Computed values

compound	space group	system	experiment	functional	remark	result
Sb8Te3	R-3m	-	-	r2SCAN+rVV10	-	daylight transmittance at a film thickness of 10 nm 8 %; plasmonic quality factor −ε_1/ε_2 at 633 nm 0.24; spectral reflectance at 633 nm 72 %; variation of reflectance R with polarisation at 633 nm 0 points; average interband ε_2 from 800 to 2500 nm 51.4; mean absorption cross section per unit volume of a small sphere in water at wavelengths from 700 to 1350 nm 2.0 μm² per μm³
ZnCl2	I-42d	gap: HSE06	-	the Bethe-Salpeter equation (on r2SCAN's bands, from HSE06's gap)	-	optical gap (first bright exciton, based on the HSE06 fundamental gap) 4.78 eV
Nd3TaO7	Cmcm	-	-	the Bethe-Salpeter equation for an X-ray absorption spectrum (on r2SCAN's bands)	-	σ_abs at the first O K-edge XAS peak (BSE) 1.38 Mb
Cs3Tl(SO4)2	Pmn21	-	-	r2SCAN	-	net magnetic moment μ 0.0 Bohr magnetons per atom
MoTeSe	Cm	-	-	r2SCAN+rVV10	-	net magnetic moment μ 0.0 Bohr magnetons per atom
HfCu4Cd	F-43m	(100) surface	-	r2SCAN	-	E_vac − E_F 4.5 eV
CsCl-type titanium carbide	-	-	-	r2SCAN	-	spin polarization of the current (negative for minority spin) -7 %; smallest principal value of the plasma frequency tensor 6.32 eV; maximum directional plasma frequency ω_p,max 6.32 eV; ρ × λ 5.6 10⁻¹⁶ Ω m²; resistivity times electron mean free path along the axis where the product is smallest 5.6 10⁻¹⁶ Ω m²; (ρλ)_max (worst axis) 5.6 10⁻¹⁶ Ω m²
Ca6TiO8	Fm-3m	-	-	r2SCAN	-	static k value 15
HgS	P63mc	-	HgS (trigonal): band gap = 2.0 eV (approximate value)	r2SCAN	-	theoretical bandgap energy 0.0 eV
Ac4N3	R-3m	-	-	the Boltzmann equation for a metal (on r2SCAN's electron-phonon coupling, with PBEsol's spin-orbit correction)	-	electron MFP at 300 K (r²SCAN, incl. SOC correction if any) 4.8 nm; intrinsic (phonon-limited) resistivity ρ at 300 K 62.37 μΩ·cm; line resistivity at 8 nm linewidth and 300 K (square cross-section, r2SCAN with any spin-orbit coupling correction) 62.3 μΩ·cm; r2SCAN Drude scattering time τ of electrons at 300 K, including any SOC correction 9.9 fs; maximum-to-minimum directional resistivity ratio from r2SCAN with any spin-orbit coupling correction 5.60; r2SCAN electron-phonon resistivity at 300 K in the lowest-resistivity direction, including any SOC correction 45.29 μΩ·cm
MgSc2S4	Fd-3m	-	-	DD-r2SCANH	-	E_g^dir − E_g (DD-r2SCANH) 0.00 eV
TlHfTe2	P-3m1	-	-	G0W0@r2SCAN	-	G0W0 band narrowing at the Fermi level (r2SCAN starting point) 0.00 %; G0W0 occupied bandwidth (r2SCAN starting point) 8.45 eV; G0W0 quasiparticle weight at the Fermi level (r2SCAN starting point) 0.695
diopside (calcium magnesium metasilicate)	-	-	highest zone-centre phonon = 1074 cm⁻¹ (powder, FTIR absorption peak)	HSE06	without LO-TO splitting	highest Γ-point phonon frequency 1073 1/cm
SrV3O8	C2/m	-	-	r2SCAN+U	-	elastic shear modulus 36 GPa; modulus of elasticity 90 GPa
Co2CrGa Heusler alloy	-	-	volume = 12.23 Å³/atom (diffraction)	r2SCAN	-	volume 11 Å3/atom
LaScHg	P4/nmm	-	-	Meep, on r2SCAN	-	contrast of the reticle's dense line/space pattern 94.2 %; mask-induced best-focus difference between two pitches 9.6 nm
Mg4TeSe2S	Pmn21	-	-	r2SCANh	without LO-TO splitting	highest Γ-point phonon frequency 338 1/cm
Ti3Mn	Fm-3m	-	-	r2SCAN+rVV10	-	theoretical bandgap energy 0.0 eV
Zn2Sn3O8	C2/m	-	-	a photodiode's simulation (drift-diffusion, with HSE06's gap and AMSET on r2SCAN's bands)	-	photodiode f_3dB 4.53 GHz; product of 3 dB bandwidth and QE 4.40 GHz; J_sat 374.5 A/cm²; QE (λ = 355 nm) 97 %
Ag2ZnSiTe4	I-4	wavelength: 630, thickness: 500, diameter: 5, bias: 0, gap: HSE06, bands: semilocal, electron mobility: 700, hole mobility: 80	-	a photodiode's simulation (drift-diffusion from r2SCAN+rVV10 and HSE06, with an input set by hand)	with an input set by hand	photodiode f_3dB 45.42 GHz; QE (λ = 630 nm) 92 %; product of 3 dB bandwidth and QE 41.73 GHz; J_sat 9498.8 A/cm²
ScMg2Zn	I4/mmm	-	-	r2SCAN	-	mass per unit volume 3.27 g/cm^3; decomposition energy ΔE_d (compound minus competing phases) 12 meV atom⁻¹; cohesive energy 2.42 eV atom⁻¹; electronic DOS g(E_F) 0.40 per eV per atom
In2SiTe	I-42d	-	-	r2SCAN+rVV10	-	E_f -0.1 eV atom⁻¹
InMoO4	Cmmm	-	-	r2SCAN+U	-	volume 12 Å3/atom
Li3Cu2Zn4	P-3m1	-	-	PBEsol	-	electrical resistivity at 300 K 7 μΩ·cm
orthorhombic perovskite lanthanum indate	-	-	-	r2SCAN	-	integrated intensity of the strongest infrared band 718 km/mol per formula unit; ΣI_IR/V (all modes) 59.09 km/mol per Å³; strength of the most intense infrared absorption line normalised to the summed strength of all lines 17 %; highest Γ-point phonon frequency without LO–TO splitting 611 1/cm
zirconium tungstate	C2/c	-	-	r2SCAN, without spin-orbit coupling, over all directions	-	electron effective mass m* 2.18 m_e
Cu2BeSiTe4	I-42m	-	-	derived from AMSET without the carriers' screening of phonons (r2SCAN's bands fitted to HSE06's, with spin-orbit coupling), and from the phonons' Boltzmann equation (r2SCAN+rVV10)	-	peak p-type ZT at 600 K with the lattice thermal conductivity scaled from 300 K 0.237
magnesium sulfide	P63mc	temperature: 300	-	Boltzmann equation in PET-MAD, on a structure that the potential relaxed and DFT didn't	-	isotropic average of the lattice thermal conductivity κ_l at 300 K from MLP-based BTE calculations 41.74 W/m·K; lattice contribution to the thermal conductivity at 300 K, maximum over all directions (Boltzmann transport, machine-learnt potential) 43.28 W/m·K; lowest directional lattice thermal conductivity at 300 K from the Boltzmann transport equation with a machine-learning interatomic potential 40.97 W/m·K; lattice thermal conductivity anisotropy ratio κ_max/κ_min at 300 K (BTE, machine-learned potential) 1.06; directionally averaged lattice thermal conductivity κ_L of the isotopically pure crystal at 300 K from the phonon BTE with an ML potential 44.21 W/m·K; mean ratio of phonon linewidth to phonon frequency at 300 K from the Boltzmann equation with MLIP force constants 0.61 %
TiTa3B4	Pmm2	-	-	r2SCAN	-	smallest principal value of the plasma frequency tensor 3.38 eV; maximum directional plasma frequency ω_p,max 4.78 eV; a-axis plasma energy ħω_p 4.78 eV; ω_p (E ∥ b) 3.61 eV; plasma frequency ω_p along c 3.38 eV; RMS Fermi velocity v_F,rms 5.48 10⁵ m/s
Nb8Fe	I4/mmm	-	-	r2SCAN	-	E_f 0.0 eV atom⁻¹
CaZr4O9	P4/n	-	-	HSE06	-	net magnetic moment μ 0.0 Bohr magnetons per atom
Nb2Pd3Se8	Pbam	-	-	phonons at Γ and the response to a field (r2SCAN)	-	ε_s (AMSET input) 15.1; effective polar phonon energy 17 meV